- Mg2ZnPd [Fm-3m]: DFT-r2SCAN calculated E<sub>g</sub> 0.0 eV
- hexagonal NbMoS<sub>4</sub> [P-6m2], +4.5% (0001) biaxial strain: r²SCAN+SOC electronic DOS in a window of about ±0.2 eV centered on the Fermi energy 0.486 states/eV per atom
- hexagonal BaLa<sub>3</sub>Sb<sub>3</sub>S [P-6m2], at 3 GPa: PET-OMat-S (machine-learned potential) mean atomic volume 37 Å³/atom
- hexagonal Sn<sub>2</sub>InN [P6<sub>3</sub>/mmc]: PBE+SOC (remark: doubtful: it includes the strain energy of another functional's geometry) E<sub>f</sub> 0.3 eV per atom
- orthorhombic ordered In<sub>0.5</sub>Al<sub>0.5</sub>P<sub>0.5</sub>As<sub>0.5</sub> [Pmm2]: DFT-PBEsol transverse elastic wave velocity in the polycrystal 2.855 km/s, elastic Debye temperature θ<sub>D</sub> 328.4 K
- wurtzite indium nitride [P6<sub>3</sub>mc]: PET-OMAD-S (machine-learned potential) bulk modulus B 129 GPa [experimental value: bulk modulus = 144 GPa (wurtzite, X-ray diffraction)]
- Si7C [P-43m]: GFN1-xTB (tight binding) electronic DOS in a window of about ±0.2 eV centered on the Fermi energy 0.200 states/eV per atom, Voigt–Reuss–Hill shear modulus 52.25 GPa, VRH-averaged elastic modulus E 134.6 GPa, C11 154.9 GPa, C12 81.26 GPa, C44 66.03 GPa
- hcp Cu [P63/mmc], +2% biaxial strain in the (11-20) plane: DFT-PBEsol (remark: doubtful) average in-plane stress (tensile positive) 5.333 GPa
- rhombohedral Hf<sub>3</sub>Si<sub>3</sub>N<sub>8</sub> [R3]: DFT-PBEsol total (electronic + ionic) dielectric constant 19
- Sn<sub>2</sub>ZnO<sub>3</sub>, ultrathin sheet: PET-OMAD-S (machine-learned potential) (remark: without LO-TO splitting) ω<sub>max</sub>(Γ) 542 cm-1
- trigonal GaAlNP [P3m1]: DFT-PBE mean atomic volume 16 Å³/atom
- ZnSe [P63mc], on the lattice of ZnS: GW (G₀W₀@PBE) calculated E<sub>g</sub> 3.0 eV [experimental value: unstrained ZnSe (wurtzite, P63mc): band gap = 2.8 eV]
- CoNi3Si8 [Cmmm], +1.5% uniaxial strain along [010]: GFN1-xTB (tight binding) E<sub>strained</sub> − E<sub>unstrained</sub> 0.208 meV atom⁻¹, uniaxial stress (tension positive) 0.178 GPa
- TiS2, sheet: DFT-r2SCAN calculated lowest direct bandgap 0.655 eV
- trigonal BaSb<sub>2</sub>O<sub>6</sub> (barium antimonate) [P-31m]: LAK mean atomic volume 16 Å³/atom [experimental value: volume = 15.59 Å³/atom (294 K, diffraction)]
- SiO2 [Ima2], +1% biaxial strain in the (001) plane: WC mean atomic volume 18 Å³/atom [experimental value: unstrained SiO2 (P3121): volume = 12.56 Å³/atom (diffraction)]
- Cs2Te [P63/mmc]: PBE+D3 Voigt–Reuss–Hill shear modulus 5.89 GPa, VRH-averaged elastic modulus E 15.33 GPa, C11 24.35 GPa, C12 16.53 GPa, C13 5.07 GPa
- CuAu-ordered InGaSb2 [P-4m2], +2% uniaxial strain along [110]: SCAN E<sub>strained</sub> − E<sub>unstrained</sub> 1.594 meV atom⁻¹, uniaxial stress (tension positive) 0.893 GPa
- orthorhombic TiAl<sub>3</sub> (titanium trialuminide) [Pmm2]: EAM (force field) Voigt–Reuss–Hill shear modulus 42.60 GPa, VRH-averaged elastic modulus E 112.8 GPa, ΔE (vs. I4/mmm phase) 50.99 meV atom⁻¹, polycrystalline Poisson's ratio ν (Hill average) 0.324, v<sub>L</sub> (polycrystal) 7.155 km/s, transverse elastic wave velocity in the polycrystal 3.653 km/s [experimental value: TiAl3 (DO_22, I4/mmm): Young's modulus = 216 GPa (298 K); TiAl3 (tI8, I4/mmm): shear modulus = 93 GPa (polycrystal, average of single-crystal constants); TiAl3 (I4/mmm): Poisson's ratio = 0.196 (ultrasonic pulse echo)]
- orthorhombic YAl<sub>3</sub>N<sub>4</sub> [Cmmm], +1.5% (001) biaxial strain: MACE-MPA-0+D3(BJ) (machine-learned potential) mean atomic volume 10 Å³/atom
- PtPdTe2S2 [Pm], -1.6% biaxial strain in the (001) plane: rev-vdW-DF2 electronic DOS in a window of about ±0.2 eV centered on the Fermi energy 0.358 states/eV per atom, E<sub>strained</sub> − E<sub>unstrained</sub> 3.888 meV atom⁻¹, average in-plane stress (tensile positive) -1.909 GPa
- cubic Sr<sub>2</sub>CaMoO<sub>6</sub> [Fm-3m], at 8 GPa: CHGNet 0.3.0 (machine-learned potential) mean atomic volume 14 Å³/atom [experimental value: Sr2CaMoO6 (P21/c) at ambient pressure: volume = 13.79 Å³/atom (diffraction)]
- hexagonal close-packed titanium: DFT-PBEsol C13 83.21 GPa, C33 199.4 GPa, C44 41.60 GPa, polycrystalline Poisson's ratio ν (Hill average) 0.333, v<sub>L</sub> (polycrystal) 6.143 km/s, transverse elastic wave velocity in the polycrystal 3.072 km/s [experimental value: C13 = 66 GPa (α (hcp), single crystal, 298 K), C33 = 180.7 GPa (hcp, single crystal, 298 K), C44 = 46.7 GPa (hcp), Poisson's ratio = 0.34 (>99% pure), longitudinal speed of sound = 6100 m/s, or 6.1 km/s (298 K), transverse speed of sound = 3.125 km/s (polycrystal, 295 K)]
- orthorhombic Ti<sub>2</sub>HfCN<sub>2</sub> [Imm2]: DFT-r2SCAN (remark: doubtful: it includes the strain energy of another functional's geometry) E<sub>f</sub> -1.7 eV per atom
- trigonal ScInGa<sub>2</sub>O<sub>6</sub> [P3m1], +0.5% (0001) biaxial strain: DFT-PBEsol E<sub>strained</sub> − E<sub>unstrained</sub> 0.700 meV atom⁻¹, average in-plane stress (tensile positive) 1.851 GPa
- orthorhombic CuAlSiO<sub>4</sub> [I2<sub>1</sub>2<sub>1</sub>2<sub>1</sub>], at 3 GPa: rSCAN m<sub>e</sub>* 0.46 m_e
- rhombohedral Pd<sub>3</sub>Au<sub>3</sub>Sb<sub>2</sub> [R-3m]: rev-vdW-DF2 electronic DOS in a window of about ±0.2 eV centered on the Fermi energy 0.358 states/eV per atom
- triclinic Cr<sub>3</sub>Ag<sub>2</sub>Se<sub>6</sub>O<sub>18</sub> [P-1]: DFT-r2SCAN magnetic moment per atom 0.3 Bohr magnetons per atom
- spinel silicon nitride, at 6 GPa: HSE06@PBE calculated lowest direct bandgap 4.848 eV [experimental value: Si3N4 (cubic spinel, Fd-3m) at ambient pressure: band gap = 4.8 eV (powder, soft X-ray absorption and emission spectroscopy)]
- tetragonal ordered PbGe<sub>0.5</sub>Sn<sub>0.5</sub> [P-4m2]: SCAN E<sub>f</sub> 0.1 eV per atom
- CuPt-type In<sub>0.5</sub>Ga<sub>0.5</sub>As, +4.5% (0001) biaxial strain: PW91 (remark: doubtful: the gap is so narrow that the bands may be crossed or inverted) calculated E<sub>g</sub> 0.1 eV [experimental value: In0.5Ga0.5As (alloy): band gap = 0.8 eV (polycrystal, 100 K, direct, n = 5e16 to 2.5e18 cm-3, photoconductivity)]
- monoclinic CoPt<sub>3</sub>GeSi<sub>3</sub> [Pm]: DFT-r2SCAN electronic DOS in a window of about ±0.2 eV centered on the Fermi energy 0.281 states/eV per atom